Computed values

CsRbPuO₂Br₄ (space group Cm, monoclinic)
functional: MACE-MPA-0 (machine-learned potential)
bulk modulus K: 12 GPa

Mg3La3AuIn2 (space group P31m)
functional: OFR2
density of states within about 0.4 eV of the Fermi energy: 0.851 states/eV per atom

namansilite (NaMnSi₂O₆)
functional: BLYP
maximum atom-resolved spin moment: 3.611 μB

PdCuZnAl (space group F4̄3m, cubic), (110) slab, 6.3 Å slab
functional: r2SCAN+SOC
remark: doubtful: the k-mesh, or the interpolation on it, may be too coarse
density of states within about 0.2 eV of the Fermi energy: 0.338 states/eV per atom

Ba2WO3F4 (space group Cc), Cl substituting for F (site 3 of 4), 1 in 16
functional: HSE06
substitution energy: 2.28 eV

Au₂Cu (space group I4/mmm, tetragonal), (001) slab, 11.4 Å slab
functional: r2SCAN+rVV10
remark: doubtful: it includes the strain energy of another functional's geometry
surface energy per unit area: 1.11 J/m²

Ba2SrPb2Nb4O15 (space group P3m1)
functional: r²SCAN
remark: doubtful
effective mass of electrons: 0.90 m_e

ScHf₄In₅ (space group P4/mmm, tetragonal), neutral Hf_Sc center, 40-atom supercell, referenced to the pure elements
functional: r2SCAN+SOC
remark: doubtful: it includes the strain energy of another functional's geometry
E_f: 0.71 eV

MnZnSnSe₄ (space group Imma, orthorhombic), Cu_Zn center, substitution level 1/4
functional: PBEsol+DMFT
largest local d moment surviving at long times in the paramagnet: 4.413 μB
max. instantaneous d moment: 4.467 μB

CsCoF3 (space group P63/mmc)
functional: SevenNet-0 (machine-learned potential)
V/N: 19.5 Å3/atom
measured: CsCoF3 (R-3m): volume = 16.69 Å³/atom (diffraction)

AgInS₂ (space group Pmn2₁, orthorhombic), (100) slab, 8.2 Å slab
functional: PBEsol
ionisation energy: 5.80 eV

ordered Ta₁.₅Nb₀.₅TiC₃ (space group P3m1, trigonal), neutral V_Ti center (site 1 of 2), 48-atom simulation cell
functional: HSEsol
density of states within about 0.4 eV of the Fermi energy: 0.222 states/eV per atom

VPd2Ag (space group P4/mmm), Cu substituting for Pd, 1 in 16
functional: HSE06
density of states within about 0.4 eV of the Fermi energy: 0.588 states/eV per atom

RuRhAl12 (space group Amm2), neutral N interstitial, 28-atom cell, from the pure elements
functional: vdW-DF-C09
remark: doubtful: it includes the strain energy of another functional's geometry
E_f: -2.03 eV

LiH2SeI (space group Pmma), neutral Li vacancy, 40-atom cell, from the pure elements
functional: HSE06
remark: doubtful: it includes the strain energy of another functional's geometry
E_f: 3.80 eV

SrCu₂O₃ (space group Cmmm, orthorhombic), Sc_Cu center, substitution level 1/12
functional: BEEF-vdW
remark: doubtful: it includes the strain energy of another functional's geometry
substitution energy: -5.78 eV

HfMoN₂ (space group P312, trigonal), In_Mo center (site 3 of 3), substitution level 1/9
functional: r2SCAN+SOC
density of states within about 0.4 eV of the Fermi energy: 0.320 states/eV per atom

SnZnSSe, sheet
functional: HSE12s
remark: doubtful
ionisation energy: 6.19 eV

YTi₂Ni₉ (space group R3̄m, rhombohedral)
functional: HSE06
V/N: 12.6 Å3/atom

VPtB (space group Cmcm), (001) surface, 4.4 Å film
functional: r2SCAN+SOC
density of states within about 0.2 eV of the Fermi energy: 0.812 states/eV per atom

In3AsSb2 (space group Cm), neutral As-on-Sb antisite (next to 5 In and 1 Sb), 24-atom cell
functional: r²SCAN
density of states within about 0.4 eV of the Fermi energy: 0.323 states/eV per atom

4Hb-TaSe2 (space group P63/mmc), S substituting for Se (site 2 of 2), 1 in 32
functional: BEEF-vdW
remark: doubtful: it includes the strain energy of another functional's geometry
substitution energy: -0.58 eV

La₂AsSe (space group I4₁/amd, tetragonal), (001) slab, 9.1 Å slab
functional: PBEsol
surface energy per unit area: 0.63 J/m²

La₃LuTe₂SeS (space group Pm, monoclinic)
functional: PET-OMAD-S (machine-learned potential)
E_form: -1.63 eV/atom